DFT results

HSE06 gives Mg2In (I4/mmm) (remark: doubtful: it includes the strain energy of another functional's geometry) an E_form of -0.09 eV per atom.

PBEsol0 gives cubic KTaO3 a calculated VBM–CBM gap of 4.16 eV. Measurements on KTaO3 (Pm-3m) find a band gap of 3.6 eV (perovskite).

LDA gives GePTe3 (R-3, no. 148) (biaxial ε∥ = -1.5%, (0001) plane) (remark: doubtful: the gap is so narrow that the bands may be crossed or inverted) a calculated direct band gap of 0.452 eV.

r2SCAN gives Zr2Se (P6_3/mmc, no. 194) (biaxial ε∥ = +0.5%, (11-20) plane) (remark: without LO-TO splitting) a highest-frequency Γ mode without LO–TO splitting of 239 cm^-1.

PBEsol+SOC gives defect chalcopyrite MnGa2Se4 (biaxial ε∥ = -3.6%, (001) plane) a largest on-site spin moment of 4.212 μB and a largest orbital moment magnitude on any atom of 0.014 μB. When unstrained MnGa2Se4 (I-4) is measured, the ordered moment is 4.8 μB (for Mn, neutron powder diffraction at 4.2 and 3 K).

r2SCAN gives ScGe2 (Cmcm, no. 63) (+3.6% axial strain along [001] at fixed cross-section) a near-Fermi-level density of states (DOS, window half-width ≈ 0.2 eV) of 0.381 states/eV per atom, an energy relative to the unstrained structure of 13.11 meV per atom and a uniaxial stress (+ tensile, − compressive) of 6.173 GPa.

r²SCAN+D3(BJ) predicts that CaGeO3 perovskite (Pnma, no. 62) (biaxial ε∥ = -1.5%, (100) plane) has a minimum optical phonon frequency ω_min at the Γ point (imaginary modes negative) of 155.3 cm^-1, a ⟨ε∞⟩ of 3.995 and a directionally averaged long-wavelength refractive index of 1.999.

r2SCAN predicts that TlHGeF6 (P1, no. 1) (remark: doubtful: it includes the strain energy of another functional's geometry) has an E_form of -2.30 eV per atom.